Computed values

Compound; Symmetry; Case; Functional; Remark; Result; experiment
TiMo3N2; Imm2; +0.75% shear strain between [010] and [100]; DFT-PBEsol; -; "density of states within about 0.2 eV of the Fermi level 0.383 states/eV per atom; energy relative to the unstrained cell 0.342 meV/atom; shear stress 1.260 GPa"; -
LaKO2; P63/mmc, #194; at 1.5 gigapascals; DFT-r2SCAN; -; volume 21.7 Å³/atom; LaKO2 (R-3m) at ambient pressure: volume = 18.49 Å³/atom (diffraction)
ordered Ge2PBr0.5Cl0.5; -; two-dimensional (2D) nanosheet, uniaxially strained in-plane by +6%, normal to a shortest lattice vector, remaining dimensions unchanged; DFT (LDA); doubtful; hole mass (harmonic mean over directions) 0.410 m_e; -
ordered Cd0.5Zn0.5S; R3m, #160; -1.5% biaxial strain in (10-10), no Poisson relaxation; DFT-PBEsol; -; "energy relative to the unstrained cell 5.653 meV/atom; mean in-plane stress, positive in tension -2.542 GPa"; -
Ge2MoCrTe6; -; two-dimensional (2D) nanosheet; DFT-PBEsol; -; ionization energy 5.03 eV; -
fluorite-type LuH2; Fm-3m; -1% biaxial strain in the (001) plane; DFT-r2SCAN; -; volume 10.3 Å³/atom; unstrained LuH2 (Fm-3m): volume = 10.62 Å³/atom (diffraction)
SnSiO4; C2221; +1% biaxial strain in the (001) plane; B3LYP; -; theoretical smallest direct gap 5.074 eV; -
TiWO5; Amm2, #38; biaxially strained by -4.5% in the (100) plane; DFT-PBE; -; "density of states within about 0.2 eV of the Fermi level 0.104 states/eV per atom; energy relative to the unstrained cell 93.48 meV/atom; mean in-plane stress, positive in tension -27.68 GPa"; -